{"compound": "InBSb2", "space_group": "P-4m2", "method": "r2SCAN+D3(BJ)", "near-Fermi-level density of states (DOS, window half-width ≈ 0.2 eV) [states/eV per atom]": 0.070}
{"compound": "CoIr3Sn4", "space_group": "R3", "method": "GGA-PBEsol", "crystal density [g/cm³]": 13.76, "average nearest-neighbour interatomic distance [angstrom]": 2.676, "unit-cell edge length a [angstrom]": 7.246, "unit-cell edge length c [angstrom]": 8.840, "avg. NN distance at the Ir site (13 neighbors) [angstrom]": 2.935}
{"compound": "MnNaAs", "space_group": "P4/nmm", "system": "-1.2% biaxial strain in the (110) plane", "method": "TASK", "harmonic mean of the directional hole effective masses [m_e]": 0.462, "maximum spin magnetic moment on a single atom [μB]": 3.999, "experimental value": "unstrained MnNaAs (P4/nmm): ordered moment 4.01 μB (powder, for Mn, 14 K, neutron diffraction)"}
{"compound": "Pd6Ge2Si", "space_group": "P-6", "method": "MACE-MPA-0 (machine-learned potential)", "remark": "without LO-TO splitting", "ω_max(Γ) [cm^-1]": 301}
{"compound": "rock-salt NaBr", "method": "r²SCAN", "average volume per atom [Å^3/atom]": 26.2, "experimental value": "volume 26.65 Å³/atom (305 K, diffraction)"}
{"compound": "W3Al5", "space_group": "P4/mmm", "method": "revTPSS", "average volume per atom [Å^3/atom]": 15.0}
{"compound": "Hf3V2N5", "space_group": "Immm", "method": "PET-OMat-S (machine-learned potential)", "G_Hill [GPa]": 124.3, "E_VRH [GPa]": 317.7, "ν_VRH": 0.278, "longitudinal acoustic velocity (polycrystalline average) [km s⁻¹]": 6.069, "S-wave velocity of the polycrystalline material [km s⁻¹]": 3.364, "Debye temperature from elastic constants [K]": 506.3}
{"compound": "Al2PSb", "space_group": "R-3m", "method": "GGA-PBE", "ΔEf [eV/atom]": -0.14}